Calculated properties

| compound | space group | case | method | remark | result | experiment |
|---|---|---|---|---|---|---|
| rhombohedral KNbO3 | R3m | -1.5% biaxial strain in the (0001) plane | PBE | - | conduction-band effective mass 0.66 m_0 | - |
| monoclinic silicon(IV) oxide | Cc | - | PBEsol | - | calculated E_gap 5.6 eV | SiO2 (phase not stated): band gap 9.0 eV (indirect) |
| body-centered cubic wolfram | - | - | PBEsol | - | GH 154.7 GPa; polycrystalline Young's modulus (Hill) 400.8 GPa; C11 546.4 GPa; C12 216.0 GPa; C44 148.1 GPa; maximum zone-centre phonon frequency ω_max of the modelled cell 181.4 cm-1 | shear modulus 152 GPa (single crystal, same in all crystal directions), Young's modulus 411 GPa (fiber), C11 501 GPa (bcc), C12 205 GPa (cubic, single crystal, 298 K, adiabatic), C44 160 GPa (bcc) |
| rock-salt TaC | Fm-3m | - | PBE | - | atomic volume 11 Å3/atom | volume 11.04 Å³/atom (diffraction) |
| tetragonal ScInN₂ | P4/mmm | - | LDA | - | atomic volume 12 Å3/atom | - |
| L12 scandium trialuminide | Pm3̄m | - | r2SCAN | - | DOS near EF (about ±0.2 eV) 0.290 states/eV per atom | - |
| orthorhombic cadmium dichloride | Pnnm | fixed CaCl₂ cell | PBEsol | doubtful: a control may not isolate what it is meant to, or may not be quite as described | average distance from the Cd site to its 6 nearest neighbors 2.709 Å | - |
| rock-salt strontium monosulfide | Fm3̄m | - | PET-OMAD-S (machine-learned potential) | - | GH 32.16 GPa; polycrystalline Young's modulus (Hill) 79.83 GPa; C11 117.0 GPa; C12 18.60 GPa; C44 24.03 GPa; Voigt-Reuss-Hill Poisson ratio ν_VRH 0.241 | - |
| HfZr2N3 | I4/mmm | - | PBEsol | - | incompressibility 274 GPa | - |
| tetragonal CSi₂ | I4̄m2 | - | PBEsol | - | DOS near EF (about ±0.2 eV) 0.226 states/eV per atom | - |
| rock-salt TiN | Fm-3m | -1% uniaxial strain along [111] | PBEsol | - | cell length a 4.197 Å; mass density 5.558 g/cm³; mean nearest-neighbour (NN) spacing 2.099 Å; smallest first-neighbour distance of titanium 2.099 Å; d_max from Ti to its first coordination shell 2.099 Å; average transverse strain 0.265 % | unstrained TiN (Fm-3m): a = 4.24 Å; unstrained TiN (face-centred cubic, Fm-3m): density 5.4 g/cm³ (298 K) |
| rhombohedral zinc germanium dinitride | R3̄m | - | PBEsol | - | C13 95.15 GPa; C33 422.4 GPa; C44 54.64 GPa; Voigt-Reuss-Hill Poisson ratio ν_VRH 0.297; vL (polycrystal) 6.959 km/s; polycrystalline transverse sound velocity 3.740 km/s | - |
| A15 V₃Au | - | - | PET-OMAD-S (machine-learned potential) | without LO-TO splitting | highest Γ-point phonon frequency 253 cm-1 | - |
| ZB gallium monoarsenide | - | at 1 GPa | PBE0 | - | calculated E_gap 2.0 eV | GaAs (F-43m) at ambient pressure: band gap 1.43 eV (bulk) |
| tetragonal In₂AlP₃ | I4̄m2 | - | HSE06@PBE | - | calculated lowest direct bandgap 2.123 eV | - |
| cubic ZrTa₃C₄ | Pm3̄m | - | PET-OMAD-S (machine-learned potential) | - | incompressibility 283 GPa | - |
| rock-salt BaS | Fm-3m | +2% biaxial strain in the (001) plane | PBEsol | - | incompressibility 40 GPa | BaS (Fm-3m): bulk modulus 55.1 GPa (high-pressure X-ray diffraction) |
| tetragonal Ti₂WRu₃ | P4/mmm | - | PBE | - | atomic volume 15 Å3/atom | - |
| fcc Ca | Fm-3m | at 1 GPa | PBEsol | - | cell length a 5.362 Å; mass density 1.727 g/cm³; mean nearest-neighbour (NN) spacing 3.791 Å; smallest first-neighbour distance of calcium 3.791 Å; d_max from Ca to its first coordination shell 3.791 Å; ΔV/V0 -5.000 % | Ca (ccp, Fm-3m) at ambient pressure: a = 5.588 Å (298 K, average of several determinations); Ca (cubic, Fm-3m) at ambient pressure: density 1.54 g/cm³ |
| rock-salt lithium chloride | - | +1.2% biaxial strain parallel to (001) | PET-OMat-S (machine-learned potential) | - | E_strained − E_unstrained 0.783 meV/atom; ⟨σ∥⟩ (tension positive) 0.597 GPa | - |
| cubic VCr | Pm3̄m | - | LDA | doubtful | ΔH_mix from the Im3̄m end members V and Cr -83.50 meV/atom | - |
| layered α-lithium aluminium oxide | - | - | PBEsol | - | softest optical mode frequency at q = 0 (negative if unstable) 250.7 cm-1; average κL at 300 K 22.82 W m-1 K-1; in-plane (⊥ c) lattice thermal conductivity at 300 K 29.24 W m-1 K-1; lattice thermal conductivity κL along c at 300 K 9.970 W m-1 K-1; isotropic average of the lattice thermal conductivity tensor at 300 K in the absence of isotopic disorder 23.67 W m-1 K-1 | LiAlO2 (P41212): thermal conductivity 13.5 W/(m K) (300 K, experimental value quoted from Ortiz et al.) |
| Ta3NbC4 | Pm-3m | - | r2SCAN | doubtful | DOS near EF (about ±0.2 eV) 0.305 states/eV per atom | - |
| tetragonal TiNbTaAl₅ | P4/mmm | - | PBEsol | doubtful | DOS near EF (about ±0.2 eV) 0.354 states/eV per atom | - |
| rhombohedral Zn₃In₂ | R3̄m | - | PET-OMAD-S (machine-learned potential) | - | C44 13.02 GPa; Voigt-Reuss-Hill Poisson ratio ν_VRH 0.379; vL (polycrystal) 3.119 km/s; polycrystalline transverse sound velocity 1.377 km/s; Debye temperature from elastic wave velocities 170.6 K | - |
| rock-salt CsH | Fm-3m | - | PBE+D4 | - | atomic volume 32 Å3/atom | volume 32.40 Å³/atom (diffraction) |
| cubic barium difluoride | - | uniaxially strained by -1.5% along [110] | LDA | doubtful | directional harmonic mean hole mass ⟨1/mh*⟩⁻¹ 3.209 m_0 | - |
| zinc-blende ZnSe | - | -1.6% biaxial strain parallel to (001) | rSCAN | - | E_strained − E_unstrained 3.478 meV/atom; ⟨σ∥⟩ (tension positive) -1.405 GPa | - |
| D022 hafnium trialuminide | - | - | PBEsol | - | cell length a 3.912 Å; length of lattice vector c 8.840 Å; mass density 6.370 g/cm³; mean nearest-neighbour (NN) spacing 2.766 Å | a = 3.893, c = 8.925 Å (D022) |
| hexagonal SrCuP | P6₃/mmc | - | PBEsol | - | C33 101.0 GPa; C44 44.75 GPa; Voigt-Reuss-Hill Poisson ratio ν_VRH 0.224; vL (polycrystal) 5.285 km/s; polycrystalline transverse sound velocity 3.153 km/s; Debye temperature from elastic wave velocities 381.8 K | - |
| IrAsSe | P213 | - | PBEsol | without LO-TO splitting | highest Γ-point phonon frequency 278 cm-1 | - |
| halite (common salt) | - | - | GW (G0W0@LDA) | - | calculated lowest direct bandgap 8.079 eV | band gap 8.5 eV (NaCl structure, approximate value) |